DFT results

compound & space group & system & theory & result & expt. \\
\hline
Na3Ga5S6 & C2/m & - & DD-RSH-CAM with spin-orbit coupling & calculated band gap Eg 3.06 eV & - \\
HgInSb & P63/mmc & - & r2SCAN+rVV10 & transport spin polarization (negative if minority spins dominate) 0.0 % & - \\
monoclinic AcCa2SbO6 & Pc, #7 & - & r2SCAN & shear modulus 63.8 GPa; modulus of elasticity in tension 165 GPa & - \\
tetragonal AlInPd5 & P4/mmm, #123 & - & r2SCAN & total magnetic moment per atom 0.00 μB/atom & - \\
monoclinic BaS2C2N2 & C2/m, #12 & - & r2SCAN & atomic volume 22.4 Å³/atom & BaS2C2N2 (C2/c): volume 21.29 Å³/atom (diffraction) \\
trigonal BaTl2Te2 & P-3m1, #164 & - & r2SCAN & ion-clamped dielectric constant (r²SCAN) 7.64 & - \\
α-Bi2Te3 & - & temperature: 300 & Boltzmann equation in PET-MAD (on a structure that the potential relaxed and DFT didn't) & κ-weighted median phonon MFP (MLIP, BTE, 300 K) 25.8 nm & - \\
trigonal SnLiP & P3m1, #156 & - & r2SCAN & total magnetic moment per atom 0.00 μB/atom & - \\